Ba2FeNbO6 (barium ferroniobate) [#123] / PBE (remark: not the ground state) / near-Fermi-level density of states (DOS, window half-width ≈ 0.2 eV) 0.261 states/eV per atom / near-E_F spin polarization -44.67 % / largest on-site spin moment 3.350 μB
Al1 As1 In1 P1 [#25] / PBEsol / cell length a 4.068 angstrom / lattice parameter b 4.094 angstrom / length of lattice vector c 5.771 angstrom / density ρ 4.280 g/cm3 / average nearest-neighbor distance 2.451 angstrom / shortest As–neighbor distance in the first coordination shell 2.460 angstrom
Hf3ZrO8 (hafnium zirconium oxide) [#111], +0.5% biaxial strain in the (001) plane / PBE / electron effective mass 0.92 m_e
HfSn3O8 (hafnium tin oxide) [#65] / GW (G0W0@PBE) / calculated electronic band gap 2.98 eV
intermetallic MnFe4Co3 [#35] / r2SCAN (remark: doubtful: it includes the strain energy of another functional's geometry) / formation energy -0.05 eV/atom
Ag2 As2 S3 Te3 [#8], +1% biaxial strain in the (001) plane, other dimensions held / PBE / average nearest-neighbor distance 2.478 angstrom / shortest Ag–neighbor distance in the first coordination shell 2.582 angstrom / longest Ag–X distance (X = first-shell neighbor) 3.074 angstrom
Hf2V [P-6m2] / r2SCAN / near-Fermi-level density of states (DOS, window half-width ≈ 0.2 eV) 0.912 states/eV per atom / avg. Fermi velocity v_F 2.869 10⁵ m/s
ReVS4 (rhenium vanadium sulfide) [#164] / r2SCAN (remark: doubtful: it includes the strain energy of another functional's geometry) / formation energy -0.68 eV/atom
Hf2ZrSiO8 [R3m], on the lattice of Hf2ZrTiO8 / PBE / electron effective mass 1.40 m_e
Ti2V6AgO13 (titanium vanadium silver oxide) [#1] / PBE+U / net magnetization 0.41 μB/atom
Br1 Cl5 Rb6 [#65] / PBEsol / volume per atom 30.0 A^3/atom
Mg4Se3Te [P3m1] / PBEsol / bulk modulus 44 GPa
Cd2ZnTe3 (cadmium zinc telluride) [#44], +1.5% uniaxial strain along [001], other dimensions held / PBE0 / calculated electronic band gap 2.28 eV
ZrTaNbN3 [C2] / LDA / volume per atom 10.8 A^3/atom
C5 Si4 Sn1 [#119] / PBE0 / calculated electronic band gap 2.64 eV
NbP (niobium monophosphide) [#109] / r2SCAN / elastic constant C44 109.2 GPa / ν_H 0.254 / longitudinal sound velocity v_l (polycrystalline) 7.323 km/s / polycrystalline transverse sound velocity 4.206 km/s / Debye temperature from elastic constants 552.8 K; vs observed: C44 109 GPa (tetragonal non-centrosymmetric, single crystal, 77 K, ultrasound pulse-echo)
RbNiBO3 [P212121] / r2SCAN / largest on-site spin moment 1.640 μB
C6 Si5 Sn1 [#156], +1.6% uniaxial strain along [0001] / PBE0@PBE / calculated E_g (direct) 3.938 eV
Hf2ZrSnO8 [Cmmm], at 3 GPa / PBE / cell length a 6.827 angstrom / lattice parameter b 6.858 angstrom / length of lattice vector c 6.460 angstrom / density ρ 7.630 g/cm3 / average nearest-neighbor distance 2.085 angstrom / shortest Zr–neighbor distance in the first coordination shell 2.098 angstrom
cubic perovskite CsHgF3 [Pm-3m] / PBE+SOC / volume per atom 19.6 A^3/atom; vs observed: volume 19.09 Å³/atom (diffraction)
TaVSe5 (tantalum vanadium selenide) [#107], at 2 GPa / PBEsol / cell length a 6.558 angstrom / length of lattice vector c 11.28 angstrom / density ρ 4.293 g/cm3 / average nearest-neighbor distance 2.302 angstrom / shortest Ta–neighbor distance in the first coordination shell 2.331 angstrom / longest Ta–X distance (X = first-shell neighbor) 2.434 angstrom
AlGa5N6 [Cm] / GFN1-xTB (tight binding) / VRH shear modulus G 52.12 GPa / VRH Young's modulus 132.7 GPa / ν_H 0.273 / empirical Vickers hardness estimate 7.870 GPa / longitudinal sound velocity v_l (polycrystalline) 5.809 km/s / polycrystalline transverse sound velocity 3.245 km/s
CoCdO3 (cobalt cadmium oxide) [#15] / LAK / net magnetization 0.60 μB/atom
B2 HfCo [Pm-3m], at 4 GPa / MS2 (remark: not the ground state) / volume per atom 15.2 A^3/atom; vs observed: HfCo (Pm-3m) at ambient pressure: volume 15.84 Å³/atom (diffraction)
TiTaSi2 [Pmm2] / AM05 / near-Fermi-level density of states (DOS, window half-width ≈ 0.2 eV) 0.546 states/eV per atom / avg. Fermi velocity v_F 4.992 10⁵ m/s
WMoO6 (tungsten molybdenum oxide), nanosheet, +1% uniaxial strain along a shortest lattice vector / PBE / cell length a 3.752 angstrom / lattice parameter b 3.839 angstrom / average nearest-neighbor distance 1.788 angstrom / z_max − z_min of the atomic positions 6.414 angstrom / shortest O–neighbor distance in the first coordination shell 1.678 angstrom / longest O–X distance (X = first-shell neighbor) 2.027 angstrom
ZrC [P-6m2] / PBE / calculated electronic band gap 0.00 eV
As1 Br1 Cd2 [#160] / PBE+D3 / formation energy -0.40 eV/atom
Mo4S5Se3 [Cm], -2.4% biaxial strain in the (100) plane / vdW-DF2 / volume per atom 20.8 A^3/atom
Hg5 Se4 Te1 [#119] / PBEsol / volume per atom 30.1 A^3/atom
Al1 As1 B1 N1 [#187], on the lattice of AlBNP / PBE+D3(BJ) / calculated electronic band gap 0.00 eV
Pt1 S2 Se2 Ti1 [#10] / PBE (remark: doubtful: the gap is so narrow that the bands may be crossed or inverted) / calculated E_g (direct) 0.240 eV